[PBEsol] rhombohedral CdZn5O6 in R3, neutral V_O defect (site 2 of 4), 24-atom host supercell: average outward breathing displacement of the defect's nearest neighbours = -0.189 Å, maximum host-atom displacement = 0.453 Å
[optB88-vdW] hexagonal NbMoSe2Te2 in P-6m2 (remark: doubtful): density of electronic states g(E) within roughly 0.4 eV on either side of the Fermi level = 0.495 states/eV per atom
[PBEsol] bixbyite La2O3, Lu_La defect (site 2 of 2), sublattice concentration 1/16: substitutional energy = -0.03 eV
[TPSS] BiSb3S2Te4, nanosheet: CBM effective mass = 0.10 m_e
[RPBE] cubic W in Im-3m, (110) face, 4.5 Å thick layer: WF = 4.40 eV; vs expt.: work function = 5.3 eV (bcc, single crystal, (110) face, thermionic emission)
[MACE-MPA-0+D3(BJ) (machine-learned potential)] HfZrO4 in I-4m2: G_VRH = 35.68 GPa, polycrystalline Young's modulus (Hill) = 99.76 GPa, C11 = 290.1 GPa, C12 = 106.1 GPa, C13 = 122.4 GPa, C33 = 202.4 GPa
[PBE] rhombohedral Li2ZrTeO6 in R3, neutral V_Li defect (site 1 of 2), 40-atom host supercell: net magnetic moment of the simulation cell (spin only) = 1 μB, highest spin magnetic moment among all atomic sites = 0.099 μB
[PBEsol] tetragonal CsKH2F4 in I422, neutral K_Cs defect, -1.5% biaxial strain in the (001) plane, 32-atom supercell: average outward breathing displacement of the defect's nearest neighbours = -0.152 Å, maximum host-atom displacement = 0.177 Å
[LDA] tetragonal LiZrSiP in P4/nmm, Zn_Li defect, sublattice concentration 1/8: density of electronic states g(E) within roughly 0.4 eV on either side of the Fermi level = 0.215 states/eV per atom
[WC] monoclinic GeSi15 in Cm, neutral Ge_i defect, 48-atom host supercell: calculated occupied-unoccupied gap = 0.000 eV
[LDA] RbH2ZnOI3 in Cc: calculated electronic band gap = 2.71 eV
[r²SCAN+rVV10] montroydite (HgO) in Pnma, neutral Hg_i defect, 32-atom host supercell (remark: doubtful): calculated widest band gap in the vicinity of the Fermi level = 0.613 eV; vs expt.: undoped HgO (Pnma): band gap = 2.19 eV (powder, photoconductivity)
[PBE] Sc2TiSiO7 in Cm, (010) surface, 4.3 Å film: calculated electronic band gap = 3.19 eV
[PBE] orthorhombic MgScB4 in Pmmm, Cu_Mg defect, sublattice concentration 1/4: density of electronic states g(E) within roughly 0.4 eV on either side of the Fermi level = 0.208 states/eV per atom
[PBEsol] orthorhombic GeSi3O8 in Cmmm, Sb_Si defect (site 1 of 2), sublattice concentration 1/6: lattice constant a = 6.206 Å, unit-cell edge length b = 6.129 Å, lattice parameter c = 5.643 Å, ⟨dNN⟩ (dopant site, 6-fold coordination) = 2.041 Å, volume change per atom = 8.573 %
[LDA] TiGeSi in Imm2: calculated electronic band gap = 0.00 eV
[PBEsol] SnPtTe4 in P2/m, neutral Pt interstitial, 24-atom cell, from the pure elements: E_f = 0.43 eV
[RPBE] HgZnTe2 in R3m, (11-20) surface, 4.4 Å film: E_vac − E_CBM = 3.20 eV
[r2SCAN] HgMg5S4Se2 in Cm: volume per atom = 24.3 Å3/atom
[r²SCAN+rVV10] rocksalt SnSe, (110) face, 14.7 Å thick layer (remark: doubtful: it includes the strain energy of another functional's geometry): γ_surf = 0.50 J m⁻²
[RPBE] orthorhombic InAl2P3 in Imm2, neutral V_P defect (next to 2 Al and 2 In), 30-atom host supercell, chemical potentials taken from the elemental phases (remark: doubtful: it includes the strain energy of another functional's geometry): E_f = 2.68 eV
[SCAN] B1 KI, (001) face, 10.5 Å thick layer: E_vac − E_CBM = 1.24 eV; vs expt.: KI (Fm-3m): electron affinity = 1.2 eV
[PBE+D3(BJ)] rhombohedral Au5Sn in R32, Bi_Sn defect, sublattice concentration 1/4 (remark: doubtful): density of electronic states g(E) within roughly 0.4 eV on either side of the Fermi level = 0.278 states/eV per atom
[PBE] orthorhombic SiWO4 in Cmmm: density of electronic states g(E) within roughly 0.2 eV on either side of the Fermi level = 0.293 states/eV per atom